First-principles data

trigonal Al2CaSi2 (space group #164); DFT (PBEsol); volume 20.7 Å³/atom [measured: volume = 21.11 Å³/atom (diffraction)]
monoclinic Sn3ZrSe2S6 (space group #12); PBE+D3(BJ); volume 23.1 Å³/atom
cubic lanthanum monoxide (LaO) (space group #216); DFT (PBE); volume 22.9 Å³/atom
hexagonal TaHfN2 (space group #187); PET-OMAD-S (machine-learned potential); volume 10.9 Å³/atom
orthorhombic ordered PbS0.6Se0.4 (space group #44); DFT (PBE); volume 28.3 Å³/atom
WP (space group P63mc); DFT (PBEsol); volume 15.9 Å³/atom [measured: WP (Pnma): volume = 14.39 Å³/atom (diffraction)]
hexagonal CuSc3S3Se2 (space group #189); MACE-MPA-0 (machine-learned potential); volume 30.0 Å³/atom
3R-MoSSe (space group R3m); PET-MAD-S 1.6+D3(BJ) (machine-learned potential); volume 19.0 Å³/atom
tetragonal SnPbCs2Br2Cl4 (space group #139); DFT (r2SCAN); volume 37.2 Å³/atom
monoclinic indium(II) sulfide (InS) (space group #12); PET-OMat-S+D3(BJ) (machine-learned potential); volume 22.4 Å³/atom [measured: InS (Pnnm): volume = 23.29 Å³/atom (diffraction)]
monoclinic FeZr2HfSc3Te2 (space group #6); MACE-MPA-0 (machine-learned potential); volume 21.5 Å³/atom
cubic ordered Zn0.25Cd0.75O (space group #215); MACE-MPA-0 (machine-learned potential); volume 15.7 Å³/atom
monoclinic ZrHf2Se4Te2 (space group #12); r2SCAN+D3(BJ); volume 27.4 Å³/atom
orthorhombic Mo2Ti (space group #69); EAM (force field); volume 16.2 Å³/atom
rhombohedral ordered Al0.75In0.25As0.25Sb0.75 (space group #160); PET-OMAD-S+D3(BJ) (machine-learned potential); volume 27.8 Å³/atom
monoclinic InSbSe3 (space group #12); vdW-DF-C09; volume 26.1 Å³/atom
chalcopyrite zinc tin diarsenide (space group #122); DFT (r2SCAN); volume 25.3 Å³/atom [measured: volume = 25.04 Å³/atom (diffraction)]
monoclinic ordered AlP0.75As0.25 (space group #8); DFT (PBEsol); volume 21.0 Å³/atom
InGa3As4 (space group Cm); DFT (PBE); volume 25.2 Å³/atom
CoNi2Si6 (space group Immm); DFT (PBEsol); volume 12.7 Å³/atom
monoclinic ordered GaTe0.5Se0.5 (space group #8); PBE+D3(BJ); volume 27.0 Å³/atom
Sn2CGe (space group Pmn21); DFT (r2SCAN); volume 21.6 Å³/atom
trigonal NbTa2C3 (space group #164); DFT (PBEsol); volume 11.0 Å³/atom
cubic AgLa (space group #221); PET-OMAD-S (machine-learned potential); volume 26.7 Å³/atom [measured: volume = 26.58 Å³/atom (diffraction)]